Computed values

r2SCAN+rVV10 gives trigonal ErY3Cu4Ge4 (#156) (non-spin-polarized) an enthalpy of formation of -0.8 eV/atom.

r2SCAN+U gives ScTi2O5 (Cc) a largest local moment of 0.62 μ_B, a magnetisation μ0M of 0.13 T and an E(lowest non-FM order) − E(FM) of 1 meV per magnetic atom.

HSE06 gives triclinic SbS2F6 (#2) a computed lowest direct bandgap of 3.25 eV.

r2SCAN gives the (01-13) trigonal Ti5FeSb6 surface (#164) a surface energy per unit area of 1.1 J/m2.

r2SCAN gives SrCaScRuO6 (P21) a largest altermagnetic splitting between spin-up and spin-down bands of 0.09 eV, an avg. altermagnetic splitting ΔE_avg of 0.015 eV and an E(lowest non-altermagnetic order) − E(lowest altermagnetic order) of -0.5 meV per magnetic atom.

r2SCAN predicts that Sc4MoN4 (P4mm) has a net magnetic moment μ of 0.0 μ_B/atom.

r2SCAN gives orthorhombic Tc3Sn (#59) (non-spin-polarized) a V/N of 16 Å3/atom.

r2SCAN+rVV10 predicts that the (0001) trigonal SnGeTe3 surface (#162) has a surface energy per unit area of 0.2 J/m2.

LDA predicts that tetragonal Ti2RuCu2 (#139) has a calculated density of 8.29 g cm⁻³, a ΔE vs. competing phases of 13 meV atom⁻¹ and a total DOS at the Fermi energy of 0.59 per eV per atom.

r2SCAN gives orthorhombic Ru2IrO5 (#31) an enthalpy of formation of -1.0 eV/atom.

r2SCAN predicts that orthorhombic Sr2Ge2Si (#59) has a V/N of 28 Å3/atom.

r2SCAN gives orthorhombic WBC (#62) a V/N of 9 Å3/atom.

r2SCAN gives TiNb4Te2S6 (Cmce) (remark: the magnetic order is undecided) a largest local moment of 0.75 μ_B, a magnetisation μ0M of 0.03 T and an absolute value of the spin polarization at EF of 16 %.

LDA+U, by the generalised Bloch theorem gives rhombohedral LiMnP (#166) a pitch length of the magnetic spiral calculated with the generalized Bloch theorem of 12 Å.

r2SCAN predicts that tetragonal Cu2MgSiSe4 (#82) has a V/N of 22 Å3/atom. In the lab, Cu2MgSiSe4 (Pmn21) shows a volume of 21.98 Å³/atom (293 K, diffraction).

r2SCAN gives orthorhombic PbGe2O6 (#60) a V/N of 10 Å3/atom.